Simulation summary

## Li2Ca4AgCd (R-3m)
PET-MAD-S 1.6 (machine-learned potential) results
mean atomic volume: 27.6 A^3/atom

## Ge<sub>5</sub>Si (P-3m1), ε<sub>biax</sub> = -3% in the (0001) plane
Tersoff (force field) results
E<sub>strained</sub> − E<sub>unstrained</sub>: 24.94 meV atom⁻¹
mean in-plane stress σ<sub>∥</sub> (positive = tensile): -6.257 GPa

## S (Pm-3m)
DFT (r2SCAN) results
remark: doubtful
Fermi-surface average of v<sub>F</sub>: 15.56 10⁵ m/s

## fluorite titania (Fm-3m)
DFT (LDA) results
mean atomic volume: 8.9 A^3/atom
experiment: TiO2 (P42/mnm): volume = 10.39 Å³/atom (300 K, diffraction)

## CrTe<sub>2</sub> (chromium ditelluride), atomically thin sheet, +0.8% uniaxial strain along the shortest lattice vector
PET-OMat-S (machine-learned potential) results
E<sub>strained</sub> − E<sub>unstrained</sub>: 0.153 meV atom⁻¹
2D uniaxial stress σ (positive in tension): 0.178 N/m

## α-SnBaP<sub>2</sub>O<sub>8</sub>, -1.5% [010] uniaxial strain
DFT-PBE results
conduction-band effective mass: 0.69 m_0

## ordered AuIn<sub>0.5</sub>Al<sub>1.5</sub> (Fmm2)
MACE-MPA-0 (machine-learned potential) results
remark: without LO-TO splitting
highest optical phonon frequency at Γ: 256 cm-1

## Mo<sub>3</sub>NbTi<sub>2</sub> (Cmmm), ε<sub>biax</sub> = -1.2% in the (001) plane
DFT-PBEsol results
mean atomic volume: 15.5 A^3/atom

## Au5Sn (R32), +1.6% biaxial strain in the (10-10) plane, other dimensions held
DFT (r2SCAN) results
average nearest-neighbor distance: 2.946 Å
smallest first-neighbour distance of gold: 2.924 Å
maximum first-shell Au–neighbour separation r<sub>max</sub>: 3.043 Å

## GaInScN<sub>3</sub> (Imm2)
optB88-vdW results
lowest optical phonon frequency at Γ (imaginary shown as negative): 109.2 cm-1

## SnZrBa<sub>2</sub>O<sub>6</sub> (P4/mmm), uniaxially strained by +3% along [001], zero transverse strain
rigid-ion Morse (force field) results
E<sub>strained</sub> − E<sub>unstrained</sub>: 11.35 meV atom⁻¹
uniaxial tensile stress (negative in compression): 7.930 GPa

## Ge3Si (P-4m2)
DFT-PBE results
formation enthalpy: 0.02 eV atom⁻¹